Computed values

compound  symmetry  system  method  remark  result  measured
Al1 Ga1 In1 N3  P3m1, #156  (0001) plane strained biaxially by -2.25%, remaining dimensions unchanged  DFT-PBE  -  strain energy per atom 16.18 meV/atom; average in-plane normal stress (+ tensile, − compressive) -9.274 GPa  -
Al1 Ga1 O3  Cm, #8  under biaxial strain of +2% in the (100) plane  PET-OMat-S (machine-learned potential)  -  strain energy per atom 6.447 meV/atom; average in-plane normal stress (+ tensile, − compressive) 4.882 GPa  -
F1 H1 Pb1  F4̄3m, #216  -  DFT-PBE  -  atomic volume 17.3 Å^3/atom  -
PdNiIn2Sn4  P-3m1  -  DFT-PBEsol  -  atomic volume 22.6 Å^3/atom  -
In1 O4 Sc1 Zn1  R3m, #160  under biaxial strain of +2% in the (0001) plane  DFT-PBE  -  theoretical energy band gap 1.61 eV  -
Be1 Cd4 Te8 Zn3  Pm, #6  -  PET-MAD-S 1.6 (machine-learned potential)  -  lowest zone-centre optic mode frequency (negative when imaginary) 23.93 cm⁻¹  -
Ir1 Ru3  Pmm2, #25  under biaxial strain of -0.75% in the (010) plane  PET-MAD-S 1.6 (machine-learned potential)  -  atomic volume 13.6 Å^3/atom  -
MoVS2Se2  P3m1  -  PBE+D3(BJ)  -  atomic volume 18.1 Å^3/atom  -
ordered In₀.₅Ga₀.₅Sb₀.₅As₀.₅  Cm, #8  -  PET-MAD-S 1.6 (machine-learned potential)  -  atomic volume 28.7 Å^3/atom  -
Ba1 Bi1 Li1  P6̄m2, #187  -  DFT-PBEsol  -  atomic volume 32.6 Å^3/atom  -
epsilon-Ti₂N  P4₂/mnm, #136  under biaxial strain of -0.8% in the (001) plane  DFT-PBE  -  electronic density of states near the Fermi level (within about 0.2 eV) 0.498 states/eV per atom; strain energy per atom 2.621 meV/atom; average in-plane normal stress (+ tensile, − compressive) -3.649 GPa  -
hexagonal BN  -  -  DFT (LDA)  -  electron effective mass m* 0.48 m₀  -
wurtzite GaSb  P63mc  -  DFT-PBE  doubtful  arithmetic mean of the Voigt and Reuss shear moduli 26.50 GPa; polycrystalline Young's modulus (Hill) 66.46 GPa; elastic stiffness constant C11 82.26 GPa; elastic stiffness constant C12 33.05 GPa; elastic stiffness constant C13 18.32 GPa; elastic stiffness constant C33 101.7 GPa  GaSb (F-43m): shear modulus 34.2 GPa (isotropic average of measured elastic constants), Young's modulus 85 GPa (polycrystal, 298 K)
LiPVO4  Cmcm  -  DFT-r2SCAN  -  total magnetic moment per atom 0.00 μ_B/atom  -
WMoSe4  -  sheet, +2.4% uniaxial strain along a shortest lattice vector, other dimensions held  HSE06@PBE  -  ionization potential (IP) 5.37 eV  -
Ta2NbMoP4  Pm  -  DFT-PBE  -  average of the 6 shortest interatomic distances from the Nb site 2.595 Å  -
Co2 Pb1 V1  Fm3̄m, #225  -  DFT-r2SCAN  -  total magnetic moment per atom 0.75 μ_B/atom  -
ordered Ge₀.₅Si₁.₅C₃  Cm, #8  -  rSCAN  doubtful: it includes the strain energy of another functional's geometry  formation energy 0.54 eV per atom  -
Al5 Co1 Ni4  P4/mmm, #123  +1% [100] uniaxial strain  DFT-PBE  -  electronic density of states near the Fermi level (within about 0.2 eV) 0.482 states/eV per atom  -
Al2TaNbO8  Cm  -  DFT-r2SCAN  -  theoretical minimum direct band gap 3.510 eV  -
MgSb2  Amm2  -  DFT (LDA)  -  formation energy -0.06 eV per atom  -
ordered Mg₀.₅Zn₀.₅O  Pmn2₁, #31  +1% [010] uniaxial strain  PBE+D3(BJ)  -  theoretical energy band gap 1.81 eV  Mg0.5Zn0.5O (alloy, P63mc): band gap 4.5 eV (film)
ordered Cd₀.₅Hg₀.₅S₀.₅Te₀.₅  P3m1, #156  -  DFT-PBE  -  atomic volume 31.8 Å^3/atom  -
HfNb4N5  I4/m  +1.5% shear strain between [001] and [100]  PET-OMAD-S (machine-learned potential)  -  strain energy per atom 0.701 meV/atom; shear stress component 1.352 GPa  -